Relaxed structures from a DFT study of Ru on C's site in Si2CN4 (Aea2)

They can include metastable forms and reference structures, such as a clean host or a free molecule. Learned potentials proposed many of the starting structures, and made any amorphous part.

A periodic cell (C11N48RuSi24), relaxed in DD-RSH-CAM with forces of up to 0.21 eV/Å left:
84
Lattice="10.9346 0 0 5.4673 -6.963 -7.2743 5.4673 6.963 -7.2743" pbc="T T T"
C 16.392 0.01 -14.378
Ru 10.527 -0.442 -13.643
N 11.61 -1.22 -12.812
N 19.721 -1.052 -12.417
C 19.251 0.053 -12.12
C 13.808 0.039 -11.861
N 18.858 1.135 -11.892
N 14.147 -1.105 -11.827
N 13.489 1.186 -11.845
Si 7.669 -4.112 -9.717
Si 13.14 -4.112 -9.716
Si 10.394 -2.821 -9.708
Si 15.889 -2.828 -9.7
Si 11.443 2.829 -9.722
Si 16.906 2.831 -9.689
Si 8.711 4.16 -9.71
Si 14.178 4.174 -9.701
N 10.7 -1.164 -9.561
N 16.275 -1.184 -9.501
C 10.899 0.012 -9.547
C 16.407 0.001 -9.511
N 11.083 1.189 -9.503
N 16.549 1.189 -9.484
N 7.489 3.205 -8.953
N 12.948 3.207 -8.964
N 10.216 3.775 -8.957
N 17.107 -3.778 -8.946
N 11.638 -3.733 -8.943
N 8.897 -3.193 -8.939
N 14.375 -3.191 -8.947
N 15.693 3.805 -8.945
Si 5.937 -4.251 -7.287
Si 11.442 -4.132 -7.282
Si 8.69 -2.836 -7.269
Si 14.201 -2.837 -7.276
Si 7.675 2.812 -7.285
Si 13.095 2.77 -7.312
Si 10.391 4.158 -7.291
Si 15.851 4.158 -7.259
N 11.083 -5.771 -7.08
N 16.237 -5.811 -7.147
C 8.203 -0.008 -7.079
C 13.602 -0.045 -7.107
N 13.356 1.118 -7.149
N 8.085 1.181 -7.077
N 10.777 5.791 -7.084
N 8.326 -1.194 -7.043
N 13.835 -1.21 -7.027
N 6.153 3.143 -6.553
N 7.475 -3.823 -6.536
N 12.958 -3.785 -6.52
N 10.215 -3.188 -6.519
N 15.7 -3.197 -6.525
N 11.613 3.203 -6.534
N 14.36 3.627 -6.54
N 8.882 3.802 -6.523
Si 7.657 -4.149 -4.857
Si 13.097 -4.115 -4.85
Si 4.924 -2.81 -4.87
Si 10.378 -2.788 -4.855
Si 6.014 2.816 -4.867
Si 11.474 2.841 -4.86
Si 14.235 4.126 -4.922
Si 8.757 4.191 -4.847
C 10.984 0.019 -4.653
N 5.225 -1.163 -4.627
N 10.718 -1.144 -4.641
C 5.484 0.001 -4.645
N 5.745 1.164 -4.619
N 11.258 1.18 -4.629
N 6.151 -3.749 -4.108
N 11.607 -3.745 -4.089
N 3.419 -3.223 -4.101
N 8.874 -3.168 -4.099
N 7.495 3.274 -4.1
N 12.953 3.35 -4.095
N 4.745 3.71 -4.091
N 10.233 3.726 -4.087
C 2.728 0.021 -2.301
N 2.585 1.204 -2.339
N 7.991 1.199 -2.278
N 2.879 -1.163 -2.235
N 8.375 -1.153 -2.158
C 8.189 0.026 -2.24

A periodic cell (C11N48RuSi24, charge +2), relaxed in HSE06 with forces of up to 0.15 eV/Å left:
84
Lattice="10.9346 0 0 5.4673 -6.963 -7.2743 5.4673 6.963 -7.2743" pbc="T T T"
C 16.389 -0.001 -14.326
N 19.329 -1.222 -12
N 13.811 -1.154 -11.865
C 13.709 0.04 -11.855
C 19.133 -0.039 -11.936
N 18.946 1.142 -11.85
N 13.61 1.236 -11.793
Si 7.688 -4.141 -9.698
Si 13.094 -4.061 -9.695
Si 10.394 -2.774 -9.697
Si 15.857 -2.787 -9.707
Si 16.985 2.787 -9.688
Si 11.481 2.852 -9.684
Si 8.737 4.139 -9.691
Si 14.264 4.199 -9.641
N 10.722 -1.134 -9.48
C 10.959 0.042 -9.462
N 16.107 -1.15 -9.41
C 16.334 0.024 -9.412
N 11.199 1.217 -9.396
N 16.545 1.204 -9.349
N 17.123 -3.691 -8.959
N 11.619 -3.716 -8.922
N 14.387 -3.275 -8.919
N 8.904 -3.194 -8.937
N 7.542 3.152 -8.927
N 12.983 3.327 -8.919
N 10.252 3.804 -8.942
N 15.789 3.812 -8.895
N 16.512 -5.861 -7.494
Si 6.016 -4.083 -7.317
Si 11.44 -4.145 -7.259
Si 8.725 -2.852 -7.262
Si 14.179 -2.874 -7.251
Si 7.751 2.744 -7.268
Si 13.079 2.757 -7.282
Si 10.4 4.156 -7.263
N 13.416 1.113 -7.169
Si 15.855 3.81 -7.183
N 11.069 -5.775 -7.075
C 13.638 -0.063 -7.112
N 8.309 -1.248 -6.963
N 13.862 -1.239 -7.021
C 8.252 -0.053 -7.026
N 8.199 1.144 -7.032
N 10.788 5.773 -6.991
N 5.287 5.523 -6.685
N 7.507 -3.855 -6.508
N 12.96 -3.827 -6.504
N 15.688 -3.295 -6.497
N 10.227 -3.193 -6.484
N 6.209 2.991 -6.489
N 11.599 3.159 -6.514
N 14.351 3.601 -6.478
N 8.881 3.798 -6.516
Si 8.727 4.185 -4.851
Si 13.132 -4.186 -4.829
Si 7.696 -4.129 -4.803
Si 4.931 -2.865 -4.831
Si 10.424 -2.793 -4.827
Si 6.013 2.747 -4.782
Si 11.446 2.827 -4.833
Si 14.201 4.094 -4.829
N 5.292 -1.227 -4.642
N 10.855 -1.182 -4.566
C 5.482 -0.048 -4.581
C 10.956 0.015 -4.593
N 5.682 1.131 -4.46
N 11.051 1.208 -4.525
N 6.173 -3.788 -4.083
N 11.617 -3.798 -4.077
N 3.422 -3.22 -4.084
N 7.519 3.201 -4.086
N 12.967 3.165 -4.088
N 4.786 3.746 -4.087
N 10.241 3.822 -4.1
N 8.884 -3.069 -4.048
N 2.866 -1.193 -2.186
C 2.706 -0.005 -2.191
N 7.852 1.162 -2.239
C 8.297 0.091 -2.112
N 2.491 1.177 -2.133
N 8.921 -0.988 -1.901
Ru 10.592 -0.432 -0.737

A periodic cell (C11N48RuSi24, charge -2, net moment 2 μB), relaxed in HSE06 with forces of up to 0.24 eV/Å left:
84
Lattice="10.9346 0 0 5.4673 -6.963 -7.2743 5.4673 6.963 -7.2743" pbc="T T T"
C 16.434 -0.029 -14.333
Ru 11.653 -0.023 -13.239
C 13.333 -0.165 -12.241
N 13.186 1.117 -12.002
N 19.272 -1.256 -11.863
C 19.122 -0.067 -11.876
N 14.139 -1.049 -11.751
N 18.933 1.117 -11.817
Si 7.681 -4.145 -9.671
Si 13.177 -4.147 -9.706
Si 10.436 -2.847 -9.706
Si 15.89 -2.816 -9.688
Si 11.45 2.822 -9.712
Si 16.927 2.807 -9.668
Si 8.715 4.131 -9.682
Si 14.198 4.103 -9.684
N 10.805 -1.203 -9.512
C 10.942 -0.01 -9.53
N 11.068 1.182 -9.483
N 16.237 -1.189 -9.387
C 16.397 -0.007 -9.443
N 16.575 1.178 -9.425
N 11.664 -3.79 -8.931
N 17.134 -3.719 -8.931
N 8.934 -3.198 -8.934
N 14.388 -3.21 -8.924
N 7.503 3.175 -8.92
N 12.951 3.169 -8.928
N 15.699 3.749 -8.916
N 10.224 3.757 -8.927
Si 11.501 -4.176 -7.261
Si 8.784 -2.809 -7.261
Si 14.203 -2.839 -7.256
Si 13.091 2.767 -7.266
Si 10.385 4.127 -7.254
Si 6.005 -4.071 -7.234
Si 7.695 2.807 -7.244
Si 15.89 4.042 -7.204
N 8.552 -1.148 -7.068
C 13.52 -0.069 -7.079
C 8.392 0.036 -7.08
N 13.389 1.119 -7.06
N 8.269 1.226 -7.05
N 10.841 5.744 -7.06
N 11.11 -5.802 -7.028
N 13.621 -1.261 -7.049
N 5.526 -5.597 -6.923
N 5.408 5.502 -6.646
N 13.02 -3.86 -6.504
N 7.525 -3.641 -6.495
N 10.288 -3.214 -6.505
N 15.737 -2.984 -6.52
N 6.143 2.925 -6.528
N 11.589 3.143 -6.499
N 14.339 3.64 -6.503
N 8.867 3.837 -6.502
Si 7.633 -4.207 -4.864
Si 14.217 4.083 -4.856
Si 13.151 -4.21 -4.824
Si 10.4 -2.877 -4.821
Si 4.915 -2.779 -4.827
Si 6.05 2.783 -4.825
Si 11.46 2.786 -4.816
Si 8.757 4.277 -4.818
N 10.738 -1.231 -4.564
C 10.926 -0.046 -4.591
N 11.114 1.139 -4.578
N 5.157 -1.146 -4.451
C 5.472 0.008 -4.463
N 5.783 1.163 -4.404
N 11.641 -3.811 -4.075
N 6.159 -3.688 -4.074
N 8.903 -3.277 -4.072
N 3.417 -3.227 -4.077
N 12.987 3.136 -4.084
N 7.534 3.253 -4.086
N 4.78 3.697 -4.084
N 10.255 3.749 -4.075
N 2.88 -1.199 -2.182
N 8.354 -1.212 -2.218
C 2.726 -0.009 -2.181
C 8.221 -0.02 -2.231
N 2.592 1.181 -2.163
N 8.064 1.17 -2.225

A periodic cell (C11N48RuSi24, charge +2), relaxed in DD-RSH-CAM with forces of up to 0.19 eV/Å left:
84
Lattice="10.9346 0 0 5.4673 -6.963 -7.2743 5.4673 6.963 -7.2743" pbc="T T T"
C 16.388 0 -14.348
N 19.364 -1.212 -12.039
C 19.139 -0.041 -11.963
N 13.823 -1.15 -11.898
C 13.697 0.035 -11.882
N 18.923 1.128 -11.877
N 13.571 1.223 -11.824
Si 7.681 -4.139 -9.685
Si 13.103 -4.06 -9.678
Si 10.395 -2.781 -9.687
Si 15.858 -2.79 -9.699
Si 11.476 2.844 -9.675
Si 16.988 2.774 -9.685
Si 8.736 4.134 -9.68
Si 14.266 4.176 -9.634
N 10.689 -1.13 -9.507
C 10.948 0.035 -9.484
N 16.12 -1.154 -9.448
C 16.367 0.007 -9.445
N 11.207 1.199 -9.423
N 16.601 1.175 -9.387
N 11.633 -3.703 -8.906
N 17.122 -3.686 -8.939
N 14.39 -3.264 -8.903
N 8.912 -3.217 -8.918
N 7.527 3.176 -8.908
N 12.976 3.32 -8.904
N 15.764 3.742 -8.887
N 10.242 3.782 -8.922
N 5.58 -5.845 -7.42
Si 6.009 -4.042 -7.297
Si 7.742 2.746 -7.257
Si 13.072 2.759 -7.268
Si 10.396 4.156 -7.25
Si 11.445 -4.147 -7.249
Si 14.177 -2.853 -7.24
Si 8.736 -2.847 -7.25
N 13.381 1.112 -7.173
Si 15.847 3.78 -7.188
N 11.088 -5.784 -7.106
C 13.628 -0.052 -7.119
C 8.258 -0.047 -7.053
N 8.181 1.141 -7.063
N 8.339 -1.235 -6.994
N 13.875 -1.215 -7.034
N 10.764 5.783 -7.014
N 5.258 5.518 -6.745
N 7.496 -3.814 -6.494
N 12.959 -3.804 -6.492
N 15.681 -3.274 -6.48
N 10.226 -3.214 -6.469
N 6.207 3.007 -6.471
N 11.609 3.184 -6.493
N 14.355 3.577 -6.463
N 8.887 3.777 -6.497
Si 13.134 -4.188 -4.825
Si 7.687 -4.129 -4.795
Si 4.927 -2.85 -4.815
Si 10.425 -2.801 -4.818
Si 6.017 2.747 -4.768
Si 11.448 2.826 -4.821
Si 14.203 4.096 -4.825
Si 8.727 4.181 -4.839
N 5.263 -1.208 -4.644
N 10.827 -1.177 -4.593
C 5.479 -0.042 -4.58
C 10.957 0.01 -4.615
N 5.705 1.126 -4.464
N 11.082 1.194 -4.549
N 6.176 -3.76 -4.066
N 11.632 -3.783 -4.064
N 3.431 -3.241 -4.067
N 7.512 3.218 -4.062
N 12.961 3.194 -4.068
N 4.775 3.728 -4.072
N 10.228 3.79 -4.08
N 8.893 -3.098 -4.036
N 2.874 -1.186 -2.202
C 2.696 -0.007 -2.208
N 2.457 1.164 -2.155
N 7.893 1.161 -2.223
C 8.33 0.093 -2.113
N 8.945 -0.987 -1.907
Ru 10.599 -0.368 -0.714

A periodic cell (C11N48RuSi24, charge -3, atomic moments summing to 0.8 μB), relaxed in r2SCAN with forces of up to 0.20 eV/Å left:
84
Lattice="10.9346 0 0 5.4673 -6.963 -7.2743 5.4673 6.963 -7.2743" pbc="T T T"
C 16.4 -0.024 -14.409
Ru 10.54 0.077 -12.603
C 19.568 0.09 -12.02
N 19.453 -1.202 -11.873
N 13.967 -1.138 -11.778
C 13.834 0.063 -11.834
N 18.707 1.034 -11.819
N 13.78 1.267 -11.808
C 10.861 -0.069 -10.436
N 11.019 1.154 -10.036
Si 10.422 -2.76 -9.801
Si 11.412 2.737 -9.814
Si 7.685 -4.149 -9.668
Si 13.121 -4.134 -9.717
Si 15.892 -2.87 -9.653
N 10.84 -1.162 -9.741
Si 16.86 2.828 -9.664
Si 8.706 4.087 -9.719
Si 14.129 4.103 -9.725
N 16.308 -1.233 -9.395
C 16.401 -0.024 -9.414
N 16.483 1.181 -9.348
N 11.619 -3.752 -8.967
N 8.911 -3.141 -8.975
N 12.92 3.099 -8.967
N 17.071 -3.903 -8.892
N 14.352 -3.201 -8.946
N 7.455 3.201 -8.942
N 10.196 3.671 -8.945
N 15.663 3.846 -8.923
Si 11.463 -4.152 -7.303
Si 14.155 -2.858 -7.268
Si 8.823 -2.717 -7.315
Si 13.085 2.775 -7.29
Si 7.639 2.882 -7.267
Si 10.388 4.109 -7.297
Si 15.817 4.246 -7.202
N 11.027 -5.786 -7.133
Si 6.04 -4.129 -7.133
N 8.657 -1.049 -7.116
C 13.524 -0.064 -7.059
C 8.379 0.117 -7.091
N 10.826 5.736 -7.11
N 13.632 -1.264 -7.044
N 13.405 1.133 -7.003
N 8.127 1.291 -6.995
N 5.267 5.782 -6.679
N 7.555 -3.523 -6.558
N 15.692 -3.069 -6.553
N 6.113 3.138 -6.551
N 12.979 -3.881 -6.527
N 10.283 -3.181 -6.522
N 11.572 3.134 -6.512
N 14.293 3.705 -6.53
N 8.859 3.87 -6.518
N 6.07 -5.413 -6.026
Si 7.522 -4.215 -4.972
Si 4.863 -2.783 -4.856
Si 6.012 2.79 -4.88
Si 14.19 4.151 -4.86
Si 13.096 -4.299 -4.828
Si 10.352 -2.874 -4.823
Si 11.459 2.796 -4.825
Si 8.745 4.195 -4.827
N 10.743 -1.225 -4.57
N 4.962 -1.105 -4.606
C 5.421 0.006 -4.638
C 10.924 -0.035 -4.593
N 5.875 1.122 -4.613
N 11.106 1.16 -4.556
N 11.586 -3.812 -4.073
N 6.199 -3.494 -4.071
N 3.378 -3.258 -4.108
N 8.834 -3.197 -4.116
N 7.506 3.233 -4.112
N 12.95 3.183 -4.069
N 4.723 3.579 -4.119
N 10.239 3.749 -4.068
N 2.933 -1.219 -2.184
N 8.214 -1.221 -2.191
C 2.787 -0.021 -2.204
C 8.124 -0.019 -2.225
N 2.665 1.181 -2.184
N 8.022 1.188 -2.212

A periodic cell (C11N48RuSi24, charge -1, atomic moments summing to 0.8 μB), relaxed in r2SCAN with forces of up to 0.17 eV/Å left:
84
Lattice="10.9346 0 0 5.4673 -6.963 -7.2743 5.4673 6.963 -7.2743" pbc="T T T"
C 16.431 -0.012 -14.348
Ru 11.519 0.024 -13.269
C 13.262 -0.145 -12.287
N 13.028 1.129 -12.078
N 19.255 -1.262 -11.863
C 19.107 -0.065 -11.883
N 14.095 -1.009 -11.837
N 18.934 1.128 -11.829
Si 7.682 -4.14 -9.694
Si 13.174 -4.126 -9.737
Si 10.437 -2.827 -9.737
Si 15.88 -2.791 -9.718
Si 16.927 2.822 -9.701
Si 11.444 2.855 -9.734
Si 8.708 4.143 -9.709
Si 14.194 4.119 -9.71
N 10.818 -1.186 -9.556
C 10.938 0.017 -9.57
C 16.378 0.014 -9.457
N 11.05 1.218 -9.525
N 16.232 -1.177 -9.385
N 16.534 1.208 -9.442
N 11.659 -3.778 -8.964
N 17.124 -3.708 -8.964
N 8.927 -3.173 -8.972
N 14.382 -3.187 -8.954
N 12.955 3.177 -8.954
N 10.223 3.794 -8.955
N 7.504 3.174 -8.95
N 15.708 3.783 -8.94
Si 11.491 -4.162 -7.294
Si 6.016 -3.987 -7.274
Si 8.791 -2.782 -7.299
Si 14.18 -2.824 -7.288
Si 7.709 2.821 -7.275
Si 13.085 2.78 -7.288
Si 10.392 4.151 -7.28
Si 15.877 4.013 -7.235
N 13.603 -1.252 -7.065
N 8.502 -1.138 -7.084
C 13.529 -0.05 -7.086
C 8.384 0.058 -7.09
N 10.888 5.749 -7.056
N 11.056 -5.773 -7.048
N 13.427 1.148 -7.047
N 8.3 1.259 -7.041
N 5.509 -5.55 -6.939
N 6.152 2.957 -6.553
N 5.402 5.513 -6.634
N 13.016 -3.864 -6.537
N 7.532 -3.637 -6.53
N 10.29 -3.179 -6.537
N 15.719 -2.992 -6.541
N 11.58 3.143 -6.527
N 14.334 3.684 -6.531
N 8.861 3.878 -6.541
Si 7.614 -4.163 -4.886
Si 13.143 -4.203 -4.853
Si 14.201 4.083 -4.866
Si 8.757 4.298 -4.86
Si 10.398 -2.863 -4.849
Si 4.892 -2.743 -4.845
Si 6.057 2.798 -4.844
Si 11.446 2.795 -4.843
N 10.705 -1.222 -4.557
C 10.889 -0.029 -4.594
N 11.065 1.165 -4.574
N 5.065 -1.098 -4.507
C 5.459 0.038 -4.499
N 5.845 1.177 -4.416
N 11.635 -3.802 -4.107
N 6.157 -3.629 -4.096
N 8.905 -3.298 -4.094
N 3.406 -3.218 -4.104
N 12.983 3.117 -4.109
N 7.536 3.295 -4.114
N 4.779 3.711 -4.118
N 10.258 3.802 -4.113
N 8.341 -1.204 -2.258
C 8.222 -0.001 -2.273
N 8.088 1.198 -2.258
N 2.839 -1.197 -2.198
C 2.7 0.001 -2.176
N 2.568 1.198 -2.108

A periodic cell (C11N48RuSi24, charge -3, atomic moments summing to 0.8 μB), relaxed in r2SCAN with forces of up to 0.19 eV/Å left:
84
Lattice="10.9346 0 0 5.4673 -6.963 -7.2743 5.4673 6.963 -7.2743" pbc="T T T"
C 16.4 0.034 -14.414
Ru 11.326 -0.077 -12.593
C 13.238 -0.087 -12.016
N 13.329 1.204 -11.869
N 19.027 -1.279 -11.819
N 14.109 -1.021 -11.81
C 18.967 -0.075 -11.841
N 18.827 1.127 -11.781
C 11.007 0.079 -10.454
N 10.849 -1.158 -10.097
Si 10.455 -2.743 -9.817
Si 11.445 2.763 -9.797
Si 7.747 -4.107 -9.727
Si 13.169 -4.081 -9.714
Si 15.953 -2.826 -9.661
N 11.027 1.154 -9.735
Si 8.744 4.132 -9.719
Si 14.182 4.154 -9.659
Si 16.906 2.872 -9.646
C 16.404 0.025 -9.408
N 16.483 1.236 -9.39
N 16.332 -1.181 -9.341
N 8.947 -3.095 -8.967
N 12.957 3.137 -8.978
N 10.246 3.753 -8.966
N 17.147 -3.851 -8.925
N 11.677 -3.66 -8.944
N 14.421 -3.195 -8.94
N 7.514 3.202 -8.944
N 15.733 3.914 -8.888
Si 11.475 -4.101 -7.297
Si 14.228 -2.888 -7.265
Si 8.785 -2.768 -7.29
Si 13.039 2.71 -7.319
Si 7.726 2.865 -7.267
Si 10.412 4.161 -7.304
Si 6.057 -4.251 -7.199
N 11.009 -5.723 -7.113
C 13.482 -0.125 -7.094
C 8.352 0.072 -7.064
N 13.176 1.034 -7.138
N 8.262 1.273 -7.055
Si 15.83 4.125 -7.127
N 10.864 5.794 -7.142
N 13.754 -1.293 -6.984
N 8.453 -1.127 -7.005
N 5.666 -5.791 -6.684
N 15.752 -3.148 -6.551
N 6.189 3.068 -6.551
N 14.317 3.499 -6.559
N 13.005 -3.875 -6.517
N 7.585 -3.711 -6.528
N 10.298 -3.12 -6.507
N 11.583 3.182 -6.521
N 8.894 3.901 -6.523
N 4.86 5.407 -6.021
Si 14.353 4.202 -4.978
Si 7.679 -4.142 -4.855
Si 4.919 -2.786 -4.882
Si 6.085 2.764 -4.856
Si 13.12 -4.203 -4.825
Si 10.41 -2.793 -4.819
Si 11.513 2.877 -4.823
Si 8.777 4.309 -4.823
N 5.019 -1.107 -4.631
C 5.529 -0.014 -4.644
C 10.937 0.039 -4.59
N 6.045 1.076 -4.609
N 11.106 1.231 -4.571
N 10.76 -1.157 -4.549
N 11.626 -3.755 -4.062
N 6.209 -3.572 -4.115
N 3.429 -3.244 -4.112
N 8.919 -3.179 -4.06
N 13.034 3.186 -4.119
N 7.561 3.269 -4.104
N 4.741 3.469 -4.07
N 10.287 3.824 -4.071
N 2.901 -1.191 -2.218
N 8.266 -1.177 -2.173
C 2.808 0.017 -2.221
C 8.149 0.026 -2.196
N 2.727 1.219 -2.178
N 8.002 1.225 -2.18
